- Na<sub>2</sub>ZrGe<sub>2</sub>O<sub>7</sub> (P-1): PBEsol, fully quasi-harmonic mean linear thermal expansion at 300 K in the full quasi-harmonic approximation by PBEsol 10.4 10⁻⁶/K
- RbZn<sub>2</sub>(BO<sub>3</sub>)Br<sub>2</sub> (R32): DFT (r2SCAN) formation energy -1.92 eV per atom
- La<sub>3</sub>WN<sub>5</sub> (I4/mcm): DFT (r2SCAN) magnetic moment 0.00 μB per atom
- sodium sulfhydrate (NaHS) (P2<sub>1</sub>3): DFT (r2SCAN) formation energy -0.74 eV per atom; vs measured: NaHS (R-3m): formation enthalpy = -56.5 kcal/mol (298 K)
- UNiSn (F-43m): DFT (r2SCAN) theoretical band gap 0.00 eV; vs measured: band gap = 0.06 eV (activated electrical resistivity)
- AlSiS<sub>3</sub> (C2/m): r2SCANh theoretical least direct gap 3.77 eV, density 2.51 g/cm³, energy above competing phases 51 meV/atom
- LaMnSb (P4/nmm): DFT (r2SCAN) formation energy -0.75 eV per atom
- rock-salt ThN (Fm-3m): DFT (r2SCAN) density 11.83 g/cm³, energy above competing phases -94 meV/atom, cohesive energy 7.09 eV/atom, states at Fermi level 0.51 per eV per atom; vs measured: density = 11.9 g/cm³, cohesive energy = 1426 kJ/mol (heats of formation)